Rb2AgAs3Se6 (P21/c): calculated and measured properties

### Volume
| source | value | notes |
|---|---|---|
| r2SCAN+rVV10 | 29.13 Å³/atom | calculated |
| expt. | 29.29 Å³/atom | diffraction |